{"compound": "ordered Hf₀.₅Zr₀.₅Se₂", "space_group": "R3̄m", "method": "PBEsol", "cell parameter a [angstrom]": 4.947, "lattice constant c [angstrom]": 17.87, "mass per unit volume [g/cc]": 7.704, "average distance from each atom to its closest neighbor [angstrom]": 2.662, "minimum Zr–neighbor distance d_min [angstrom]": 2.681}
{"compound": "BaSr₂Ti₃O₉", "space_group": "P4/mmm", "method": "PBEsol", "cell parameter a [angstrom]": 3.922, "lattice constant c [angstrom]": 11.76, "mass per unit volume [g/cc]": 5.508, "average distance from each atom to its closest neighbor [angstrom]": 2.114, "shortest center-to-vertex distance in the Ba coordination polyhedron [angstrom]": 2.773, "maximum distance from Ba to its first-shell neighbors [angstrom]": 2.822}
{"compound": "LuOI", "space_group": "P4/nmm", "method": "PBE+D3(BJ)", "cell parameter a [angstrom]": 3.855, "lattice constant c [angstrom]": 9.080, "mass per unit volume [g/cc]": 7.824, "average distance from each atom to its closest neighbor [angstrom]": 2.577, "shortest center-to-vertex distance in the I coordination polyhedron [angstrom]": 3.310, "maximum distance from I to its first-shell neighbors [angstrom]": 4.174, "experiment": "a = 3.85 Å"}
{"compound": "Sr₅Bi₃", "space_group": "P6₃/mcm", "system": "+2.25% uniaxial deformation along [11̄00]", "method": "PBEsol", "cell parameter a [angstrom]": 9.794, "lattice constant c [angstrom]": 7.363, "mass per unit volume [g/cc]": 5.861, "average distance from each atom to its closest neighbor [angstrom]": 3.362, "shortest center-to-vertex distance in the Bi coordination polyhedron [angstrom]": 3.307, "maximum distance from Bi to its first-shell neighbors [angstrom]": 4.267, "experiment": "unstrained Sr5Bi3 (Mn5Si3 type, P63/mcm): a = 9.63, c = 7.63 Å (X-ray diffraction), density = 5.77 g/cm³ (X-ray diffraction)"}
{"compound": "PbSnO₃", "space_group": "I4/m", "system": "-2% equibiaxial strain in (001)", "method": "PBEsol", "cell parameter a [angstrom]": 12.93, "lattice constant c [angstrom]": 3.964, "mass per unit volume [g/cc]": 7.494, "average distance from each atom to its closest neighbor [angstrom]": 2.037, "shortest center-to-vertex distance in the Sn coordination polyhedron [angstrom]": 1.953, "maximum distance from Sn to its first-shell neighbors [angstrom]": 2.199, "experiment": "unstrained PbSnO3 (phase not stated): density = 8.1 g/cm³"}
{"compound": "In₂AlGaO₆", "space_group": "R3", "method": "PBEsol", "cell parameter a [angstrom]": 5.209, "lattice constant c [angstrom]": 13.59, "mass per unit volume [g/cc]": 6.587, "average distance from each atom to its closest neighbor [angstrom]": 1.958, "shortest center-to-vertex distance in the Ga coordination polyhedron [angstrom]": 1.947, "maximum distance from Ga to its first-shell neighbors [angstrom]": 2.094}
{"compound": "Cs₆CoZnCl₁₀", "space_group": "I4̄2m", "method": "PBEsol", "cell parameter a [angstrom]": 9.131, "lattice constant c [angstrom]": 14.30, "mass per unit volume [g/cc]": 3.554, "average distance from each atom to its closest neighbor [angstrom]": 2.772, "shortest center-to-vertex distance in the Cs coordination polyhedron [angstrom]": 3.380, "maximum distance from Cs to its first-shell neighbors [angstrom]": 3.772}
{"compound": "Mo2SSe3", "system": "sheet", "method": "PBEsol", "cell parameter a [angstrom]": 3.234, "cell parameter along the b axis [angstrom]": 5.598, "average distance from each atom to its closest neighbor [angstrom]": 2.452, "thickness between the outermost atoms [angstrom]": 3.378, "shortest center-to-vertex distance in the Se coordination polyhedron [angstrom]": 2.510, "maximum distance from Se to its first-shell neighbors [angstrom]": 2.522}
{"compound": "Cd₃Hg₂Zn₂Te₇", "space_group": "R3m", "system": "+2.25% equibiaxial strain in (0001)", "method": "PBE", "cell parameter a [angstrom]": 4.704, "lattice constant c [angstrom]": 77.80, "mass per unit volume [g/cc]": 5.890, "average distance from each atom to its closest neighbor [angstrom]": 2.811, "shortest center-to-vertex distance in the Zn coordination polyhedron [angstrom]": 2.675, "maximum distance from Zn to its first-shell neighbors [angstrom]": 2.816}
{"compound": "FeCoPdNi", "space_group": "Pmmm", "system": "-1% uniaxial deformation along [100]", "method": "PBEsol", "cell parameter a [angstrom]": 3.523, "cell parameter along the b axis [angstrom]": 3.602, "lattice constant c [angstrom]": 3.701, "mass per unit volume [g/cc]": 9.894, "average distance from each atom to its closest neighbor [angstrom]": 2.519, "shortest center-to-vertex distance in the Fe coordination polyhedron [angstrom]": 2.519}
{"compound": "BaMn₂As₂", "space_group": "I4/mmm", "system": "AFM stacking of FM (001) layers", "method": "PBE", "cell parameter a [angstrom]": 3.897, "lattice constant c [angstrom]": 13.47, "mass per unit volume [g/cc]": 6.442, "average distance from each atom to its closest neighbor [angstrom]": 2.606, "experiment": "BaMn2As2 (tetragonal ThCr2Si2-type, I4/mmm): a = 4.154, c = 13.415 Å (10 K, neutron powder diffraction)"}
{"compound": "Gd₂AuGeSi₂", "space_group": "Fmmm", "method": "PBE+U", "cell parameter a [angstrom]": 8.323, "cell parameter along the b axis [angstrom]": 8.333, "lattice constant c [angstrom]": 14.47}
{"compound": "Pt₂Si₃", "space_group": "P6₃/mmc", "system": "-2.25% equibiaxial strain in (0001)", "method": "PBE", "cell parameter a [angstrom]": 3.852, "lattice constant c [angstrom]": 12.28, "mass per unit volume [g/cc]": 9.982, "average distance from each atom to its closest neighbor [angstrom]": 2.452, "shortest center-to-vertex distance in the Pt coordination polyhedron [angstrom]": 2.411, "maximum distance from Pt to its first-shell neighbors [angstrom]": 2.746, "experiment": "Pt2Si3 (P63/mmc): a = 3.841, c = 11.924 Å (film, X-ray diffraction)"}
{"compound": "BiSb3Se4Te2", "space_group": "Pm", "method": "PBE+D3(BJ)", "cell parameter a [angstrom]": 7.179, "cell parameter along the b axis [angstrom]": 4.135, "lattice constant c [angstrom]": 9.863, "mass per unit volume [g/cc]": 6.694, "average distance from each atom to its closest neighbor [angstrom]": 2.855, "angle β between the conventional lattice vectors a and c [deg]": 104.0}
{"compound": "Mn₂FeCo", "space_group": "Immm", "method": "PBEsol", "cell parameter a [angstrom]": 2.725, "cell parameter along the b axis [angstrom]": 3.948, "lattice constant c [angstrom]": 7.976, "mass per unit volume [g/cc]": 8.696, "average distance from each atom to its closest neighbor [angstrom]": 2.399, "shortest center-to-vertex distance in the Fe coordination polyhedron [angstrom]": 2.399}
{"compound": "YBiMn₂O₆", "space_group": "R3", "method": "PBE+U", "cell parameter a [angstrom]": 5.559, "lattice constant c [angstrom]": 14.74}
{"compound": "AlBN₂", "space_group": "R3m", "system": "+0.5% uniaxial deformation along [0001]", "method": "PBEsol", "cell parameter a [angstrom]": 2.844, "lattice constant c [angstrom]": 14.08, "mass per unit volume [g/cc]": 3.322, "average distance from each atom to its closest neighbor [angstrom]": 1.645, "shortest center-to-vertex distance in the Al coordination polyhedron [angstrom]": 1.806, "maximum distance from Al to its first-shell neighbors [angstrom]": 1.888}
{"compound": "InPbSi", "space_group": "P6₃/mmc", "method": "r2SCAN", "cell parameter a [angstrom]": 5.182, "lattice constant c [angstrom]": 6.357, "mass per unit volume [g/cc]": 7.865, "average distance from each atom to its closest neighbor [angstrom]": 3.054}
{"compound": "Fe2Te3O9", "space_group": "P63/m", "method": "PBE+U", "cell parameter a [angstrom]": 8.346, "lattice constant c [angstrom]": 7.551}
{"compound": "Cs₂SnI₆", "space_group": "Fm3̄m", "method": "PBE", "cell parameter a [angstrom]": 12.04, "mass per unit volume [g/cc]": 4.358, "average distance from each atom to its closest neighbor [angstrom]": 3.210, "shortest center-to-vertex distance in the I coordination polyhedron [angstrom]": 2.911, "maximum distance from I to its first-shell neighbors [angstrom]": 2.911, "experiment": "a = 11.642 Å (cubic K2PtCl6 type, 300 K, powder XRD)"}
{"compound": "NaLiMo₂O₄", "space_group": "C2/m", "method": "PBEsol", "cell parameter a [angstrom]": 11.11, "cell parameter along the b axis [angstrom]": 2.812, "lattice constant c [angstrom]": 5.070, "mass per unit volume [g/cc]": 6.047, "average distance from each atom to its closest neighbor [angstrom]": 2.090, "angle β between the conventional lattice vectors a and c [deg]": 97.60}
{"compound": "chalcopyrite CuTlSe₂", "system": "-1.5% equibiaxial strain in (110)", "method": "PBEsol", "cell parameter a [angstrom]": 5.845, "lattice constant c [angstrom]": 11.61, "mass per unit volume [g/cc]": 7.137, "average distance from each atom to its closest neighbor [angstrom]": 2.453, "shortest center-to-vertex distance in the Tl coordination polyhedron [angstrom]": 2.693, "maximum distance from Tl to its first-shell neighbors [angstrom]": 2.703, "experiment": "unstrained CuTlSe2 (chalcopyrite, I-42d): density = 7.11 g/cm³ (low-temperature form); unstrained CuTlSe2 (chalcopyrite, L.T., I-42d): a = 5.844, c = 11.65 Å (298 K)"}
{"compound": "HfTi₂GeO₈", "space_group": "Pmmm", "method": "PBEsol", "cell parameter a [angstrom]": 3.005, "cell parameter along the b axis [angstrom]": 6.555, "lattice constant c [angstrom]": 6.566, "mass per unit volume [g/cc]": 6.097, "average distance from each atom to its closest neighbor [angstrom]": 1.951}
{"compound": "InGaNAs", "space_group": "R3m", "system": "+1.2% equibiaxial strain in (0001)", "method": "PBE", "cell parameter a [angstrom]": 3.758, "lattice constant c [angstrom]": 19.65, "mass per unit volume [g/cc]": 5.670, "average distance from each atom to its closest neighbor [angstrom]": 2.275, "shortest center-to-vertex distance in the As coordination polyhedron [angstrom]": 2.519, "maximum distance from As to its first-shell neighbors [angstrom]": 2.568}
{"compound": "Ca₂TaZrO₆", "space_group": "P4/mmm", "system": "at a pressure of 2.5 GPa", "method": "LDA", "cell parameter a [angstrom]": 5.653, "lattice constant c [angstrom]": 3.997, "mass per unit volume [g/cc]": 5.828, "average distance from each atom to its closest neighbor [angstrom]": 2.144, "mean distance between the zirconium site and the 6 closest atoms [angstrom]": 2.025}
{"compound": "CuGaO₂", "space_group": "R3m", "system": "-3% equibiaxial strain in (0001)", "method": "PBEsol", "cell parameter a [angstrom]": 3.150, "lattice constant c [angstrom]": 16.23, "mass per unit volume [g/cc]": 5.904, "average distance from each atom to its closest neighbor [angstrom]": 1.886, "shortest center-to-vertex distance in the Cu coordination polyhedron [angstrom]": 1.971, "maximum distance from Cu to its first-shell neighbors [angstrom]": 1.971, "experiment": "unstrained CuGaO2 (R-3m): density = 6.034 g/cm³ (X-ray)"}
{"compound": "ordered SnS₀.₂Te₀.₈", "space_group": "I4/mmm", "system": "+1% equibiaxial strain in (001)", "method": "PBE", "cell parameter a [angstrom]": 4.518, "lattice constant c [angstrom]": 31.42, "mass per unit volume [g/cc]": 5.883, "average distance from each atom to its closest neighbor [angstrom]": 3.065, "shortest center-to-vertex distance in the Te coordination polyhedron [angstrom]": 3.119, "εzz (z normal to the (001) plane) [%]": -0.100}
{"compound": "ordered Hf₀.₅Zr₀.₅O₂", "space_group": "I4̄m2", "method": "PBEsol", "cell parameter a [angstrom]": 3.980, "lattice constant c [angstrom]": 10.57, "mass per unit volume [g/cc]": 6.617, "average distance from each atom to its closest neighbor [angstrom]": 2.055, "minimum Zr–neighbor distance d_min [angstrom]": 2.059}
{"compound": "GeSe₂", "space_group": "I4̄2d", "system": "+3% uniaxial deformation along [001]", "method": "PBE", "cell parameter a [angstrom]": 5.943, "lattice constant c [angstrom]": 9.941, "mass per unit volume [g/cc]": 4.362, "average distance from each atom to its closest neighbor [angstrom]": 2.404, "shortest center-to-vertex distance in the Se coordination polyhedron [angstrom]": 2.404, "maximum distance from Se to its first-shell neighbors [angstrom]": 2.404, "experiment": "unstrained GeSe2 (I-42d): a = 5.731, c = 9.691 Å (powder X-ray diffraction); unstrained GeSe2 (amorphous): density = 4.22 g/cm³"}
{"compound": "HfZr2TiSi4", "space_group": "Pmm2", "system": "at 12 GPa", "method": "LDA", "cell parameter a [angstrom]": 3.716, "cell parameter along the b axis [angstrom]": 7.572, "lattice constant c [angstrom]": 4.267, "mass per unit volume [g/cc]": 7.208, "average distance from each atom to its closest neighbor [angstrom]": 2.638, "shortest center-to-vertex distance in the Ti coordination polyhedron [angstrom]": 2.614}
{"compound": "Li₂TaNbO₆", "space_group": "C2", "system": "-4.5% equibiaxial strain in (001)", "method": "PBE", "cell parameter a [angstrom]": 4.872, "cell parameter along the b axis [angstrom]": 9.285, "lattice constant c [angstrom]": 5.154, "mass per unit volume [g/cc]": 5.627, "average distance from each atom to its closest neighbor [angstrom]": 1.982, "shortest center-to-vertex distance in the Nb coordination polyhedron [angstrom]": 1.951}
{"compound": "MgLaLuO₄", "space_group": "I4mm", "method": "PBEsol", "cell parameter a [angstrom]": 3.799, "lattice constant c [angstrom]": 11.92, "mass per unit volume [g/cc]": 7.762, "average distance from each atom to its closest neighbor [angstrom]": 2.036}